Calculated properties

argyrodite (Ag8GeS6), geometry: r2SCAN by G0W0 from HSE06 => calculated direct band gap 1.77 eV [lab value: band gap 1.4 eV (single crystal)]
LaCoGe3 (space group I4mm) by PBE0 => total magnetic moment per atom 0.00 μB per atom
tetragonal lanthanum copper oxysulfide (space group P4/nmm), geometry: r2SCAN by LC-ωPBE => calculated bandgap 7.65 eV [lab value: band gap 3.1 eV (298 K)]
α-SnSe (space group Pnma) by AM05 => isotropic shear modulus 20.3 GPa, isotropic Young's modulus 49.9 GPa, isotropic Poisson's ratio 0.230, C11 61.7 GPa, C12 12.2 GPa, C13 15.9 GPa [lab value: shear modulus 16 GPa (α), Young's modulus 26.4 GPa (ultrasonic pulse echo), Poisson's ratio 0.22 (α)]
PtAs2 (space group Pa-3) by OFR2 => K_0 152 GPa [lab value: bulk modulus 224 GPa (cubic pyrite, powder, synchrotron X-ray diffraction in diamond anvil cell)]
Bi2ZnB2O7 (space group Pba2), on the r2SCAN structure by G0W0 from r²SCAN, plus r²SCAN's shift by spin-orbit coupling => calculated direct band gap 4.26 eV
ceria (cerium(IV) oxide) (space group Fm-3m) by optB88-vdW (remark: without LO-TO splitting) => highest optical phonon frequency at Γ 426 cm-1 [lab value: highest zone-centre phonon 465 cm⁻¹ (fluorite)]
A15 triniobium aluminide (space group Pm-3n) by revPBE+D3 => E_f -0.18 eV per atom [lab value: formation enthalpy -77 kJ/mol, or -0.2 eV/atom (powder, 298 K, Knudsen effusion vapour pressure)]